Computed values

## anti-K2NiF4-type Ca4Sb2O
DFT (LDA) results
atomic volume: 24 Å3/atom
measured: volume = 25.53 Å³/atom (diffraction)

## InLuO2F2 (Pc, No. 7)
DFT-PBEsol results
atomic volume: 13 Å3/atom

## In4PdNi (P4/mmm, No. 123)
DFT-HSE06 results
atomic volume: 21 Å3/atom

## NbTl2RbSe4 (I-42m, No. 121), at 3 GPa
DFT-HSE06 results
atomic volume: 30 Å3/atom

## InCuS2 (R3m, No. 160)
DFT-PBEsol results
atomic volume: 21 Å3/atom
measured: InCuS2 (I-42d): volume = 21.20 Å³/atom (diffraction)

## MoN (Pm-3m)
MACE-MPA-0 (machine-learned potential) results
atomic volume: 12 Å3/atom
measured: MoN (P63mc): volume = 10.01 Å³/atom (diffraction)

## ThSiSe (I4/mmm, No. 139)
DFT-r2SCAN results
atomic volume: 24 Å3/atom

## wolframite-type TaScO4 (P2/c, No. 13), -1% uniaxial strain along [010]
vdW-DF-cx results
atomic volume: 12 Å3/atom

## Ba4SbICl4 (Cm, No. 8)
DFT-r2SCAN results
atomic volume: 39 Å3/atom

## CH2ClF (P2_1, No. 4), at 1 GPa
HSE06+D3 results
atomic volume: 12 Å3/atom
measured: CH2ClF (P21) at ambient pressure: volume = 13.39 Å³/atom (30 K, diffraction)

## GaMnGe (P4/nmm, No. 129)
r²SCAN+rVV10 results
atomic volume: 15 Å3/atom

## AuPd2RhMg4 (R-3m, No. 166), +1% uniaxial strain along [0001]
DFT-r2SCAN results
atomic volume: 16 Å3/atom

## PbPt4 (I4/m, No. 87)
vdW-DF-cx results
atomic volume: 17 Å3/atom

## AgB (R-3m, No. 166)
PET-OMAD-S (machine-learned potential) results
atomic volume: 12 Å3/atom

## Co5Nb (Cmmm, No. 65)
r²SCAN+rVV10 results
atomic volume: 12 Å3/atom

## In3AuP2Te2 (P-4m2, No. 115)
PET-MAD-S 1.6 (machine-learned potential) results
atomic volume: 29 Å3/atom

## Ga2SbS4 (I4/m, No. 87)
DFT-HSE06 results
atomic volume: 24 Å3/atom

## Al5CuY (P4/mmm, No. 123)
mBEEF results
atomic volume: 18 Å3/atom

## SrSiO3 (Pm-3m), +1.5% uniaxial strain along [110]
rigid-ion Morse (force field) results
atomic volume: 11 Å3/atom
measured: unstrained SrSiO3 (C2/c): volume = 14.87 Å³/atom (293 K, diffraction)

## AlN (R3m, No. 160)
DFT-PBEsol results
atomic volume: 10 Å3/atom
measured: AlN (P63mc): volume = 10.43 Å³/atom (diffraction)

## rock-salt SnTe (Fm-3m), +2% uniaxial strain along [110]
HISS+SOC results
atomic volume: 32 Å3/atom
measured: unstrained SnTe (Fm-3m): volume = 31.45 Å³/atom (diffraction)

## Sn2Ti3Zr3Si (P-62m, No. 189)
PET-OMAD-S (machine-learned potential) results
atomic volume: 19 Å3/atom

## Ta2ZrHfSi2 (I4mm, No. 107)
DFT-HSE06 results
atomic volume: 18 Å3/atom

## InAuPt (Imma, No. 74)
BLYP results
atomic volume: 23 Å3/atom